Crystal; Space group; System; Method; Remark; Result; experiment
cubic TiBr4; -; -; r2SCAN0; -; lattice constant a 11.495 Å; a = 11.27 Å (D1_1 (SnI4 type), diffraction)
wurtzite CdS; -; r2SCAN+rVV10 optimized structure; r2SCANh; -; calculated band gap 2.25 eV; band gap 2.5 eV (298 K)
CsSmCdSe3 (cesium samarium cadmium selenide); Cmcm; -; vdW-DF3-opt2; -; volume 31.5 Å³ per atom; volume 31.66 Å³/atom (153 K, diffraction)
NaCl-type NaI; -; -; r2SCAN; -; "longitudinal speed of sound 2.87 km/s; transverse speed of sound 1.66 km/s; Debye temperature 169 K"; longitudinal speed of sound 2.72 km/s (298 K), transverse speed of sound 1.518 km/s (NaCl structure, polycrystal, derived from elastic constants and density, VRH average), Debye temperature 163.2 K (calorimetric, limit at 0 K)
iseite (Mn2Mo3O8); -; geometry optimized at the r²SCAN+U level; r2SCANh; -; calculated band gap 2.28 eV; -
B1 RbCl; -; -; optB86b-vdW; -; calculated least direct gap 4.94 eV; band gap 8.3 eV
Bi3(TeO6)(BO3); P63; on the r2SCAN structure; G₀W₀@HSE06; -; calculated least direct gap 4.96 eV; -
A15 Cr3Ga; -; -; HSEsol; -; spin moment of Cr 3.35 μB; -
zincblende ZnSe; -; -; HSE06+D3; without LO-TO splitting; highest zone-center phonon 218 cm⁻¹; highest zone-centre phonon 207 cm⁻¹ (zincblende, Raman scattering)
trirutile CoSb2O6; -; -; r2SCAN+D3; in its own antiferromagnetic order; magnetic moment 0.00 μB per atom; -
Rb2Zn3(SeO3)4; P21/c; -; BEEF-vdW; -; "lattice constant a 14.431 Å; lattice constant b 7.413 Å; lattice constant c 15.010 Å; cell angle β 94.17 degrees"; -
BeBr2 (beryllium bromide); Ibam; -; revPBE+D3; -; "lattice constant a 5.406 Å; lattice constant b 10.362 Å; lattice constant c 5.470 Å"; a = 5.569, b = 10.405, c = 5.543 Å (diffraction, on the paper's own axes)
Tl3CuNb2Se12; P21/c; -; AM05; it relaxed far from the starting structure; volume 27.5 Å³ per atom; volume 26.09 Å³/atom (175 K, diffraction)
RbCuZrSe3 (rubidium copper zirconium selenide); Cmcm; -; r2SCAN0; -; "lattice constant a 3.910 Å; lattice constant b 15.282 Å; lattice constant c 10.217 Å"; a = 3.895 Å (single crystal, 293 K, single-crystal X-ray diffraction, on the paper's own axes)
Pb7Bi4Se13; C2/m; -; MS2; -; formation energy -0.44 eV per atom; -
LuMnO3 (lutetium manganese oxide); P63cm; -; HSE06; -; bulk modulus 176 GPa; -